We ran PBEsol on a Ga atom occupying a Si lattice site in NbSiC₂ (space group #186) (1 of 8 replaced) and found that its mean density of states in a window of roughly ±0.4 eV centred on EF is 0.373 states/eV per atom.
When the (111) face of fluorite-type CoSi₂ (space group #225) (15.3 Å slab) is calculated with PBEsol, the surface energy is 1.7 J m-2.
We ran rev-vdW-DF2 on a sheet of GeBi2S2Te2 (space group R3m) (2 layers) (remark: doubtful) and found that its work function is 5.5 eV.
When a two-dimensional crystal of AuBr (space group #138) (thickness of 4 layers) is calculated with LDA, the me* is 0.67 mₑ.
When substitutional O in a sheet of C (1 of 32 replaced) is calculated with PBE, the calculated largest gap near EF is 0.578 eV and the calculated occupied-unoccupied gap is 0.495 eV.
When the (0001) face of alpha-Rh₂O₃ (7.0 Å slab) is calculated with LDA, the surface energy is 1.9 J m-2.
When HfVO4 (space group Cmmm) is calculated with PET-OMat-S (machine-learned potential), the average volume per atom is 12 Å³/atom.
When the (100) face of InGa₂P₂As (space group #44) (8.1 Å slab) is calculated with PBE, the E_vac − E_VBM is 5.1 eV.
We ran PBE on neutral Nb on the Ta site in Ta₂NbN₃ (space group #187) (24-atom cell, chemical potentials of the pure elements) and found that its energy of formation is -0.1 eV.
When the (111) face of Fe (space group #225) (21.6 Å slab) is calculated with PBEsol (remark: doubtful), the work function is 5.3 eV. When Fe (bcc, Im-3m) is measured, the work function is 4.81 eV (single crystal, (111) face, photoemission).
When PtS₂ (space group #164) is calculated with PBE+D3(BJ), the average volume per atom is 17 Å³/atom. In the lab, it shows a volume of 18.26 Å³/atom (diffraction).
When neutral Ga on the In site (4-fold site) in In₂GaAlO₆ (space group #1) (30 atoms per supercell) is calculated with PBEsol, the mean outward relaxation of the nearest neighbours around the defect is -0.141 Å and the largest displacement of a host atom is 0.238 Å.
We ran LDA on Si₄C (space group #119) and found that its mean density of states in a window of roughly ±0.4 eV centred on EF is 0.104 states/eV per atom.
We ran PET-OMAD-S (machine-learned potential) on Cd4ZnSe5 (space group Cm) and found that its E_form is -0.6 eV per atom.
We ran PBEsol on FePtNi₂ (space group #47) and found that its mean density of states in a window of roughly ±0.2 eV centred on EF is 1.058 states/eV per atom, its avg. Fermi velocity vF is 2.696 10⁵ m/s, its spin polarisation of the electronic states near the Fermi level is -54.96 % and its max. atomic spin moment ms is 2.811 μ_B.
We ran rSCAN on TiCrC₂ (space group #166) and found that its mean density of states in a window of roughly ±0.4 eV centred on EF is 0.532 states/eV per atom.